Calculated properties

Crystal; Space group; Case; Functional; Remark; Result; observed
CdZn2S3; Cmc2_1, orthorhombic; -; SevenNet-0 (machine-learned potential); -; volume 22.0 A^3/atom; -
α-copper indium diselenide; -; (110) face, 4.2 Å film; PBEsol; -; VBM depth below vacuum 5.35 eV; CuInSe2 (I-42d): ionisation energy = 5.65 eV (single crystal, (011) face, photoelectron spectroscopy)
BiLaO2I2; -; two-dimensional structure; PBE+rVV10L; doubtful; VBM depth below vacuum 6.44 eV; -
D03 Cu3Al; Fm-3m; Pt substituting for Cu (next to 4 Al and 4 Cu), 1 in 24; PBEsol; doubtful: the k-mesh, or the interpolation on it, may be too coarse; DOS near E_F (about ±0.4 eV) 0.265 states/eV per atom; -
cubic gadolinium(III) oxide; -; N_O, 1 in 24; r2SCAN+D4; -; "cell spin magnetic moment 113 μ_B; largest local magnetic moment (spin contribution) 6.862 μ_B"; -
InCu3O2; R-3m; -; LDA; -; DOS near E_F (about ±0.2 eV) 0.086 states/eV per atom; -
BiSb3Te6; -; two-dimensional structure; PBE; -; CBM depth below vacuum 4.38 eV; -
CuAu-ordered GaAlAs2; P-4m2; Ge substituting for As, 1 in 16; PET-OMat-S (machine-learned potential); -; ΔE_sub 1.25 eV; -
BeCdHgSe3; P3m1; -; r2SCAN; -; enthalpy of formation -0.54 eV per atom; -
rock-salt lithium chloride; Fm-3m, cubic; (001) face, 12.9 Å film; PBE+D3; -; γ_surf 0.37 J m-2; -
NaCl-type calcium selenide; -; -; revTPSS; -; volume 26.2 A^3/atom; -
scheelite lutetium orthovanadate; -; -; PBE; -; "lattice constant a 4.994 Å; unit-cell parameter c 11.04 Å"; -
ordered Mg0.6Zn0.4O; C2/m, monoclinic; (100) face, 8.7 Å film; PBE+D3(BJ); doubtful: it includes the strain energy of another functional's geometry; γ_surf 3.00 J m-2; -
NbWSe2Te2; P3m1, trigonal; neutral W_Nb, 24-atom cell; LDA; doubtful; DOS near E_F (about ±0.4 eV) 0.357 states/eV per atom; -
reidite (zirconium orthosilicate); I4_1/a, tetragonal; (001) face, 7.8 Å film; PBE; -; calculated VBM–CBM gap 4.22 eV; bulk ZrSiO4 (body-centred tetragonal, I41/amd): band gap = 6.5 eV (approximate experimental value)
TaVC2; R-3m, rhombohedral; (10-10) face, 5.3 Å film; PBE; -; vacuum work function 4.28 eV; -